compound  space group  system  method  remark  theoretical band gap [eV]  experiment
C14 zirconium dialuminide (10$\bar{1}$0) surface  -  13.7 Å film  MS2  -  0.00  bulk ZrAl2 (P63/mmc): band gap 0 eV (a metal, no gap)
K$_{3}$RbH$_{4}$  Pm$\bar{3}$m  -  GGA-PBEsol  -  2.91  -
calcium fluoride hydride (CaHF)  F$\bar{4}$3m  (1 1 0) surface, 5.8 Å film  HSE06@PBE  -  4.69  -
ZnHg$_{3}$Te$_{4}$  P$\bar{4}$3m  -  PBEsol+D3(BJ)-ATM  -  0.00  -
B2 VMn (1 1 0) surface  -  11.9 Å film  GGA-PBE  doubtful  0.00  -
6H-CdI2  P-3m1  sheet, 2 layers  revPBE+D3(BJ)  -  2.66  bulk CdI2 (phase not stated): band gap 3.1 eV (bulk)
SnBiSbTe4  R3m  -  DFT-LDA  doubtful: the gap is so narrow that the bands may be crossed or inverted  0.11  -
Au4As5P  Cm  -  HSE  -  0.37  -
Ga$_{8}$Te$_{2}$Se$_{3}$S$_{3}$  P3m1  -  PBE+D3(BJ)  doubtful: the gap is so narrow that the bands may be crossed or inverted  0.13  -
cubic cadmium difluoride  -  -  r²SCAN  -  3.77  band gap 8.0 eV (cubic fluorite)
Al$_{3}$In$_{3}$WO$_{12}$  R3  -  PBE0  -  5.22  -
Pb$_{2}$SSe (1 1 0) surface  P4mm  12.3 Å film  HSE  -  1.65  bulk PbS0.5Se0.5 (alloy, Fm-3m): band gap 0.33 eV (300 K)
Lu$_{2}$AlGaO$_{6}$  R3  -  PBE+D3(BJ)  -  3.31  -
Mg$_{2}$In$_{3}$AlO$_{8}$  R$\bar{3}$m  -  GGA-PBE  -  2.23  -
Au$_{3}$AsS$_{3}$  R3c  -  revPBE+D3(BJ)  -  1.30  -
InGa$_{4}$Al$_{3}$As$_{8}$  Pm  -  HSE  -  1.53  -
Ta$_{2}$NbCN$_{2}$ (0 1 0) surface  Amm2  18.2 Å film  BLYP  -  0.00  -
In$_{3}$Ga$_{3}$S$_{2}$Se$_{4}$  Cm  -  PBEsol+D3(BJ)  -  0.46  -
In$_{2}$SeS  Cm  2D sheet, 2 layers  HSE06@PBE  -  2.37  -
strontium monosulfide (SrS)  -  (110)-cut slab, about 8 Å thick, with Ca for the outermost Sr  HSE06@PBE  -  3.38  -
MgCdZn$_{4}$S$_{4}$Se$_{2}$  C222  -  HSE06@PBE  -  2.57  -
GdPt$_{3}$  -  (111)-cut slab, about 9 Å thick, with La for the outermost Gd  GGA-PBEsol  -  0.00  -
CsRbO$_{2}$  Pmmn  -  r²SCAN  -  2.25  -
In$_{3}$GaSe$_{4}$  Pm  2D sheet, 2 layers  DFT-LDA  -  0.91  -